Computed values

Compound & Functional & Remark & ω_max(Γ) [cm-1] & expt. \\
\hline
pyrochlore Y2Ti2O7 & HSE06+D3 & without LO-TO splitting & 822 & - \\
1T-PtS2 & optB86b-vdW & without LO-TO splitting & 327 & PtS2 (P-3m1): highest zone-centre phonon = 343 cm⁻¹ (film, Raman) \\